Computed values

Calculations on Sr2Y2AgAuSe6 (Amm2, no. 38) with MACE-MPA-0 (machine-learned potential) yield a heat of formation of -1.5 eV/atom.
With PBEsol, we obtain for LiBaP (P-6m2, no. 187) a heat of formation of -0.9 eV/atom.
With DD-PBE0, we obtain for Cs3RbPd2Te2Se2 (P1, no. 1) a calculated band-gap energy of 1.7 eV.
Calculations on CaEuSn4 (P2/m, no. 10) with HSE06 yield a density of states within about 0.4 eV of the Fermi energy of 0.113 states/eV per atom, a spin polarization around the Fermi energy of 13.27 %, a maximum phonon frequency at Γ (simulation cell) of 171.9 cm^-1, a maximum local spin moment of 7.006 μB and a mixing energy relative to CaSn2 and EuSn2 in the P-3m1 structure of -0.686 meV atom⁻¹.
Calculations on Al3B2As5 (Imm2, no. 44) ((100) in-plane biaxial strain of +3%, no out-of-plane cell relaxation) with PET-MAD-S 1.6+D3(BJ) (machine-learned potential) yield a strain energy per atom of 22.90 meV atom⁻¹ and an average in-plane stress (tensile positive) of 6.097 GPa.
With EV93, we obtain for Na2Fe2OS2 (I4/mmm, no. 139) a net magnetization of 1.1 μB per atom.
With PBEsol, we obtain for L12 Ni3Fe an atomic volume of 11 Å3/atom. In the lab, it shows a volume of 11.14 Å³/atom (diffraction).
With r2SCAN, we obtain for CsRb3Se2 (P-4m2, no. 115) a cell parameter a of 5.771 Å, a cell length c of 8.160 Å, a crystal density of 3.344 g/cm³ and a mean NN distance of 3.522 Å.
With PBEsol, we obtain for Sc2HfSe4 (Cmmm) a lowest ω_opt(Γ) (< 0 if imaginary) of 70.83 cm^-1, an EPC constant λ of 0.588 and a mean free path l_e of conduction electrons at 300 K of 3.523 nm.
Calculations on BaCaB2O5 (C2, no. 5) with PBEsol (remark: without LO-TO splitting) yield a top zone-centre optical mode of 1325 cm^-1.
With r2SCAN, we obtain for MnCoNi4 (Pmmm, no. 47) a net magnetization of 1.4 μB per atom.
Calculations on Cd2Zn (C2/m) with WC (remark: doubtful) yield an avg. Fermi velocity v_F of 13.03 10⁵ m/s.
With PBEsol, we obtain for ZrHf2W (P4/mmm, no. 123) an elastic tensor component C13 of 102.0 GPa, an elastic tensor component C33 of 150.0 GPa, an elastic tensor component C44 of 54.04 GPa, a direction-averaged Drude plasma frequency of 5.774 eV, an in-plane Drude plasma frequency of 6.330 eV and a c-axis Drude plasma frequency of 4.457 eV.
With HSE06, we obtain for CaNiCN (P4/nmm) a calculated band-gap energy of 0.0 eV.
Calculations on SnGe6Si (P3m1, no. 156) with GFN1-xTB (tight binding) yield an atomic volume of 25 Å3/atom.
Calculations on Y2TeSe (R3m) (-1.5% uniaxial strain along [11-20]) with HSE12s yield a calculated band-gap energy of 0.0 eV.
With PBEsol, we obtain for TiTaInC (P63mc, no. 186) a calculated band-gap energy of 0.0 eV.
With r2SCAN, we obtain for Ag5Sn (C2) (remark: without LO-TO splitting) a top zone-centre optical mode of 157 cm^-1.
With r2SCAN, we obtain for TaMo6 (R-3m, no. 166) (-1% (0001) biaxial strain) (remark: without LO-TO splitting) a top zone-centre optical mode of 238 cm^-1.
Calculations on TaPt5 (C2/m) with vdW-DF-C09 yield a density of states within about 0.2 eV of the Fermi energy of 0.658 states/eV per atom.
With HISS, we obtain for CuGeSbTe (R3m, no. 160) an atomic volume of 27 Å3/atom.
With r2SCAN+SOC, we obtain for L12 Pt3Ni (Pm-3m) (remark: doubtful: the run may have ended in a false, metastable or unconverged electronic or spin state) a net magnetization of 0.4 μB per atom.
Calculations on InAlS2 (P-1) with r2SCAN (remark: doubtful: it includes the strain energy of another functional's geometry) yield a heat of formation of -1.0 eV/atom.
With r2SCAN+rVV10, we obtain for Cs2SnCl2I2 (I4/mmm, no. 139) (+1.6% (100) biaxial strain) a calculated band-gap energy of 1.8 eV. In the lab, unstrained Cs2SnCl2I2 (I4/mmm) shows an optical gap of 2.62 eV (powder, diffuse reflectance).